DFT results

formula; symmetry; functional; incompressibility [GPa]; experiment
BiAu2SrSb; P21/m, monoclinic; r2SCAN+rVV10; 68; -
MnSb4SeS6; C2/m, monoclinic; r2SCAN+rVV10; 32; -
Ir2VTi5; P-4m2, tetragonal; r2SCAN; 183; -
C13H12O2; P-1, triclinic; r2SCAN+rVV10; 13; -
Au4Ag3Pd; I4/mmm, tetragonal; r2SCAN; 136; -
CoRbF4; P-1, triclinic; r2SCAN+U; 25; -
TaCr2Te6; C2/m, monoclinic; r2SCAN+rVV10; 31; -
Zn4SrBa; Immm, orthorhombic; r2SCAN; 35; -
Mg4YSr; F-43m, cubic; r2SCAN; 35; -
Al7Cu2Ba3; R-3m, rhombohedral; r2SCAN; 54; -
InBiSr2Se5; Cmc21, orthorhombic; r2SCAN+rVV10; 44; -
MgB2C2; Cmce, orthorhombic; r2SCAN; 165; -
Rb6Si10O23; Amm2; r2SCAN; 40; -
SrSb; P-62m, hexagonal; r2SCAN+rVV10; 36; -
Cr2GaCoO6; R3, rhombohedral; r2SCAN+U; 227; -
Ag2MgGaF7; Imma; r2SCAN; 83; -
TiLa3P5; P63/mcm, hexagonal; r2SCAN; 79; -
Ta2K3AsS11; Cc, monoclinic; r2SCAN; 17; -
Ga3PdSr2; Pmm2, orthorhombic; r2SCAN; 50; -
InScTeO6; P-31c, trigonal; r2SCAN; 162; -
BaNpS3; Pnma; r2SCAN+rVV10; 65; -
GaZnTi6; Pm-3, cubic; r2SCAN; 116; -
Ga2PtPdCa; P4/nmm, tetragonal; r2SCAN; 100; -
Al4Sb2O9; Pbam; r2SCAN; 125; -
Au2Ga; P21/m; r2SCAN; 107; -
Rh2TaCa; P4/mmm, tetragonal; r2SCAN; 122; -
BiBa4SbO; I4mm, tetragonal; r2SCAN+rVV10; 35; -
Ag4Y5Ca; P4/mmm, tetragonal; r2SCAN; 54; -
Pb2CdUO6; P21/c; r2SCAN; 62; -
tin(II) tungstate; P21/c, monoclinic; r2SCAN; 58; SnWO4 (Pnna): bulk modulus = 73.6 GPa (synchrotron powder XRD in a diamond-anvil cell)
Zn6MgCa12; Im-3, cubic; r2SCAN; 25; -
IrNiCuS4; Imma, orthorhombic; r2SCAN; 118; -